CsPaO3 (Fd-3m) by DFT-HSE06 => computed lowest direct bandgap 4.22 eV
Cs2RbCaF5 (Pmm2) by DFT-r2SCAN => computed lowest direct bandgap 6.17 eV
Li6AsF3 (Cmcm) by DFT-HSE06 => computed lowest direct bandgap 3.17 eV
chalcopyrite copper gallium ditelluride by DFT-HSE06 => computed lowest direct bandgap 1.32 eV; vs experiment: band gap = 1.2 eV
sodium indate (R-3m) by r2SCANh => computed lowest direct bandgap 3.61 eV, volumetric mass density 5.75 g/cc, E_compound − E_competing phases -175 meV/atom; vs experiment: band gap = 3.9 eV (rhombohedral delafossite, powder, diffuse reflectance spectroscopy)
Sr2AsF (P3m1) by DFT-r2SCAN => computed lowest direct bandgap 1.11 eV
Sc2Cm4O9 (C2/m) by DFT-HSE06 => computed lowest direct bandgap 4.47 eV
BaEr2NiO5 (Immm) by r2SCAN+U (remark: 4f levels left out) => computed lowest direct bandgap 2.98 eV